PBE0@PBE gives Sn3S2Se4 [C2/m] (under biaxial strain of +1.5% in the (100) plane) a calculated direct gap E_g,dir of 1.903 eV.
r²SCAN gives BSbO4 [I41/amd] a hole effective mass m_h* harmonically averaged over directions of 1.758 m_e.
GGA-PBEsol predicts that RuCoNiSi6 [P3m1] (under +2.25% shear between [0001] and [1-100]) has an average nearest-neighbour interatomic distance of 2.310 Å, a minimum first-shell coordination distance d_min of Co of 2.259 Å and a longest Co–X distance (X = first-shell neighbor) of 2.346 Å.
r²SCAN gives KLuCo2F8 [I422] a net spin moment of 0.50 Bohr magnetons per atom.
When GaN (P63mc) is measured, the volume is 11.52 Å³/atom (diffraction). PW91 predicts that rock-salt GaN [Fm-3m] has a cell volume per atom of 9.8 Å³/atom.
GGA-PBE predicts that Sr2RuSnO6 [I4/m] (+4.5% axial strain along [110] at fixed cross-section) has a calculated VBM–CBM gap of 0.00 eV.
As measured, ZnGeN2 (Pna21) has a volume of 11.40 Å³/atom (diffraction). GGA-PBE gives ZnGeN2 [R3m] a cell volume per atom of 12.0 Å³/atom.
HSE06@PBE predicts that RbLaZr2O6 [Amm2] (under biaxial strain of +2.4% in the (001) plane) has a calculated VBM–CBM gap of 5.05 eV.